| Compound | Symmetry | Case | Theory | Remark | Result | experiment |
|---|---|---|---|---|---|---|
| orthorhombic NaYb2F5 | Pbam | - | HSE | - | computed direct band gap 2.66 eV | - |
| LuAgSe2 | P212121 | - | HSE | - | computed direct band gap 2.08 eV | - |
| TlLaO2 | R-3m | - | HSE | - | computed direct band gap 2.83 eV | - |
| Sr2ThF8 | I4/mmm | - | PBE0 | - | computed direct band gap 9.80 eV; mass per unit volume 4.75 g/cm³; E_hull (compound itself excluded from the hull) 30 meV per atom | - |
| rhombohedral ZnMnSn2O6 | R3 | - | r²SCAN+U | - | computed direct band gap 1.21 eV | - |
| orthorhombic PbAu2SeS | P212121 | - | HSE | - | computed direct band gap 1.48 eV | - |
| Li2FeSbO6 | R3 | - | r²SCAN+U | - | computed direct band gap 1.82 eV | - |
| cubic perovskite barium metagermanate | Pm-3m | - | HSE | - | computed direct band gap 1.04 eV | - |
| trigonal KDy(SO4)2 | P-3m1 | - | HSE | 4f levels left out | computed direct band gap 7.25 eV | - |
| monoclinic LaBiOS2 | C2/m | no spin | GGA-PBE | - | computed direct band gap 0.98 eV | LaBiOS2 (tetragonal layered, CeOBiS2 type, P4/nmm): band gap = 1.0 eV (powder, diffuse reflectance) |
| orthorhombic NaLiCu2S2 | Pmc21 | - | HSE | - | computed direct band gap 2.36 eV | - |
| monoclinic Rb3As7 | Cm | - | HSE | - | computed direct band gap 2.17 eV | - |